Calculated properties

HfW₂MoN₄ [P-3m1, trigonal], +2.4% biaxial strain parallel to (11-20), zero out-of-plane strain by r2SCAN => near-Fermi-level density of states (DOS, window half-width ≈ 0.2 eV) 0.363 states/eV per atom, energy relative to the unstrained structure 30.75 meV/atom, average of the two in-plane principal stresses (tension taken as positive) 18.95 GPa
Sr2FeTaO6 [P4/mmm], -0.8% uniaxial strain along [100] by r2SCAN => near-Fermi-level density of states (DOS, window half-width ≈ 0.2 eV) 0.146 states/eV per atom, spin polarization P close to the Fermi level -68.05 %, largest on-site spin moment 4.003 μB, energy relative to the unstrained structure 0.892 meV/atom, σ (uniaxial, tension positive) -2.667 GPa
Ta₂NbCN₂ [Pm, monoclinic], (100) biaxial strain, ε = +1.5% by PBE => near-Fermi-level density of states (DOS, window half-width ≈ 0.2 eV) 0.237 states/eV per atom, energy relative to the unstrained structure 9.242 meV/atom, average of the two in-plane principal stresses (tension taken as positive) 8.168 GPa
PtCo₂Pd₅ [Pm, monoclinic] by PBE => near-Fermi-level density of states (DOS, window half-width ≈ 0.2 eV) 1.048 states/eV per atom, spin polarization P close to the Fermi level -56.69 %, largest on-site spin moment 2.087 μB
FeB [I41/amd], on the lattice of MoB by revTPSS => near-Fermi-level density of states (DOS, window half-width ≈ 0.2 eV) 0.576 states/eV per atom, spin polarization P close to the Fermi level -41.48 %, largest on-site spin moment 2.377 μB [experiment: unstrained FeB (Pnma): ordered moment 1.1 μB (for Fe, 4 K, magnetisation)]
ordered Ta₀.₅Nb₀.₅W [F-43m, cubic], in the TaW₂Mo lattice by PBEsol => near-Fermi-level density of states (DOS, window half-width ≈ 0.2 eV) 0.619 states/eV per atom, mean Fermi velocity ⟨v_F⟩ 7.502 10⁵ m/s, orientationally averaged unscreened plasma frequency 8.296 eV, direction-averaged ρλ 6.332 10⁻¹⁶ Ω m²
BaCoOSe [Cmcm, orthorhombic], (001) biaxial strain, ε = +2.4% by PBEsol => near-Fermi-level density of states (DOS, window half-width ≈ 0.2 eV) 0.570 states/eV per atom, spin polarization P close to the Fermi level -67.69 %, largest on-site spin moment 2.280 μB, energy relative to the unstrained structure 9.637 meV/atom, average of the two in-plane principal stresses (tension taken as positive) 3.166 GPa
CuAl [Pm-3m], on the lattice of NiAl by PBEsol => near-Fermi-level density of states (DOS, window half-width ≈ 0.2 eV) 0.275 states/eV per atom, mean Fermi velocity ⟨v_F⟩ 8.840 10⁵ m/s
Ta₆GaPb [Pm-3, cubic], in the V₆GaPb lattice by PBEsol => near-Fermi-level density of states (DOS, window half-width ≈ 0.2 eV) 1.121 states/eV per atom
ordered W₀.₅Mo₀.₅Co₃ [P-6m2, hexagonal], uniaxial strain ε = +2% along [11-20] by PBEsol => near-Fermi-level density of states (DOS, window half-width ≈ 0.2 eV) 0.894 states/eV per atom, spin polarization P close to the Fermi level -3.63 %, largest on-site spin moment 0.251 μB
rock-salt NbC [Fm-3m] by r2SCAN => near-Fermi-level density of states (DOS, window half-width ≈ 0.2 eV) 0.353 states/eV per atom, mean Fermi velocity ⟨v_F⟩ 8.449 10⁵ m/s
W7Mo [P-4m2] by PBEsol => near-Fermi-level density of states (DOS, window half-width ≈ 0.2 eV) 0.332 states/eV per atom
alpha-Zr [P63/mmc], -3.6% biaxial strain in the (0001) plane by LDA => near-Fermi-level density of states (DOS, window half-width ≈ 0.2 eV) 1.069 states/eV per atom, mean Fermi velocity ⟨v_F⟩ 3.690 10⁵ m/s, energy relative to the unstrained structure 23.46 meV/atom, average of the two in-plane principal stresses (tension taken as positive) -4.305 GPa
NaCl-type SnAs by PBEsol => near-Fermi-level density of states (DOS, window half-width ≈ 0.2 eV) 0.318 states/eV per atom, mean Fermi velocity ⟨v_F⟩ 14.88 10⁵ m/s, orientationally averaged unscreened plasma frequency 8.940 eV, direction-averaged ρλ 9.231 10⁻¹⁶ Ω m²
TiNbAlC [P-3m1, trigonal], under uniaxial strain of +2.4% in the [1-100] direction, other dimensions fixed by PBEsol (remark: doubtful: the k-mesh, or the interpolation on it, may be too coarse) => near-Fermi-level density of states (DOS, window half-width ≈ 0.2 eV) 0.314 states/eV per atom
ordered Sn₀.₃₇₅Ge₀.₃₇₅Si₀.₂₅ [P3m1, trigonal], +1% biaxial strain parallel to (11-20), zero out-of-plane strain by PBEsol => near-Fermi-level density of states (DOS, window half-width ≈ 0.2 eV) 0.077 states/eV per atom, energy relative to the unstrained structure 2.149 meV/atom, average of the two in-plane principal stresses (tension taken as positive) 1.406 GPa
AuBiTe₂ [P3m1, trigonal] by PBEsol => near-Fermi-level density of states (DOS, window half-width ≈ 0.2 eV) 0.292 states/eV per atom
W3GeSi5 [Cm] by PBEsol (remark: doubtful) => near-Fermi-level density of states (DOS, window half-width ≈ 0.2 eV) 0.102 states/eV per atom
PdNi [P-3m1], -1% biaxial strain in the (0001) plane by PBEsol => near-Fermi-level density of states (DOS, window half-width ≈ 0.2 eV) 1.944 states/eV per atom, mean Fermi velocity ⟨v_F⟩ 2.160 10⁵ m/s, spin polarization P close to the Fermi level -72.79 %, largest on-site spin moment 0.784 μB, energy relative to the unstrained structure 2.549 meV/atom, average of the two in-plane principal stresses (tension taken as positive) -3.248 GPa
LuRu₃C [Pm-3m, cubic], +2.4% biaxial strain parallel to (110), zero out-of-plane strain by r2SCAN => near-Fermi-level density of states (DOS, window half-width ≈ 0.2 eV) 0.610 states/eV per atom, energy relative to the unstrained structure 26.88 meV/atom, average of the two in-plane principal stresses (tension taken as positive) 12.16 GPa
TaNb₂CN₂ [C2, monoclinic], (100) biaxial strain, ε = +1.2% by LDA (remark: doubtful: the k-mesh, or the interpolation on it, may be too coarse) => near-Fermi-level density of states (DOS, window half-width ≈ 0.2 eV) 0.432 states/eV per atom
ordered In₀.₇₅Al₀.₂₅P [Pmmm, orthorhombic] by WC => near-Fermi-level density of states (DOS, window half-width ≈ 0.2 eV) 0.332 states/eV per atom
CrB-type SrSi [Cmcm], +2.4% biaxial strain in the (100) plane by PBE => near-Fermi-level density of states (DOS, window half-width ≈ 0.2 eV) 0.375 states/eV per atom, energy relative to the unstrained structure 7.982 meV/atom, average of the two in-plane principal stresses (tension taken as positive) 1.831 GPa
SnTe [Fm-3m], on the lattice of GeTe by MS2 (remark: doubtful) => near-Fermi-level density of states (DOS, window half-width ≈ 0.2 eV) 0.111 states/eV per atom
Hf₃Zr₂C₂N₃ [R3m, rhombohedral], (0001) biaxial strain, ε = -0.8% by PW91 => near-Fermi-level density of states (DOS, window half-width ≈ 0.2 eV) 0.236 states/eV per atom, energy relative to the unstrained structure 2.551 meV/atom, average of the two in-plane principal stresses (tension taken as positive) -4.161 GPa
InBAsP [Pmm2, orthorhombic] by SCAN (remark: doubtful) => near-Fermi-level density of states (DOS, window half-width ≈ 0.2 eV) 0.040 states/eV per atom
TiCrC₂ [R-3m, rhombohedral], uniaxial strain ε = -3.6% along [0001] by WC => near-Fermi-level density of states (DOS, window half-width ≈ 0.2 eV) 0.574 states/eV per atom, mean Fermi velocity ⟨v_F⟩ 2.724 10⁵ m/s
KFe₂As₂ [I4/mmm, tetragonal], uniaxial strain ε = -3% along [110] by PBE => near-Fermi-level density of states (DOS, window half-width ≈ 0.2 eV) 0.779 states/eV per atom, spin polarization P close to the Fermi level -55.09 %, largest on-site spin moment 1.019 μB, energy relative to the unstrained structure 4.938 meV/atom, σ (uniaxial, tension positive) -2.651 GPa
2H-VSe₂ [P6₃/mmc, hexagonal] by TPSS => near-Fermi-level density of states (DOS, window half-width ≈ 0.2 eV) 0.314 states/eV per atom, spin polarization P close to the Fermi level -35.17 %, largest on-site spin moment 0.873 μB
CoFe [Pm-3m, cubic] by LAK => near-Fermi-level density of states (DOS, window half-width ≈ 0.2 eV) 0.270 states/eV per atom, spin polarization P close to the Fermi level -2.55 %, largest on-site spin moment 3.143 μB [experiment: ordered moment 2.9 μB (for Fe)]
Ti2W5 [Fmmm] by PBEsol => near-Fermi-level density of states (DOS, window half-width ≈ 0.2 eV) 0.839 states/eV per atom
CrRu₃Si₄ [R3, rhombohedral] by PBEsol => near-Fermi-level density of states (DOS, window half-width ≈ 0.2 eV) 0.540 states/eV per atom, spin polarization P close to the Fermi level -14.01 %, largest on-site spin moment 1.081 μB